Computed values

Within r2SCAN+rVV10, Sn16ICl8F55 (Pm) is found to have an atomic volume of 16.8 Å³ per atom. TiCl3 (Immm) was studied in r2SCAN+rVV10, where its atomic volume equals 22.6 Å³ per atom. Measurements on TiCl3 (R-3) find a volume of 24.04 Å³/atom (diffraction). Ti2Ni9Ge (R-3m) was studied in r2SCAN, where its atomic volume equals 11.3 Å³ per atom. Within r2SCAN, Li3CuO3 (P4_2/mnm) is found to have an atomic volume of 9.8 Å³ per atom. Within PBE, Li2FeS2 (P2/m) is found to have an atomic volume of 16.1 Å³ per atom. Within r2SCAN, C11b Zr2Pd is found to have an atomic volume of 20.0 Å³ per atom. Measurements on it find a volume of 19.87 Å³/atom (diffraction). MnVO3 (Cc) was studied in r2SCAN+rVV10, where its atomic volume equals 10.1 Å³ per atom. Within PBE, monoclinic Cr5Te8 (C2/m) is found to have an atomic volume of 25.4 Å³ per atom. Within r2SCAN, Th3Mn2Co3Al (Amm2) is found to have an atomic volume of 18.8 Å³ per atom. CsFeO2 (Pna2_1) was studied in r2SCAN+U+rVV10, where its atomic volume equals 18.5 Å³ per atom. KMnH3 (Cmcm) was studied in r2SCAN, where its atomic volume equals 16.9 Å³ per atom. Within r2SCAN, Li2ZnGeS4 (I-4) is found to have an atomic volume of 20.0 Å³ per atom. As measured, Li2ZnGeS4 (Pc) has a volume of 19.84 Å³/atom (296 K, diffraction).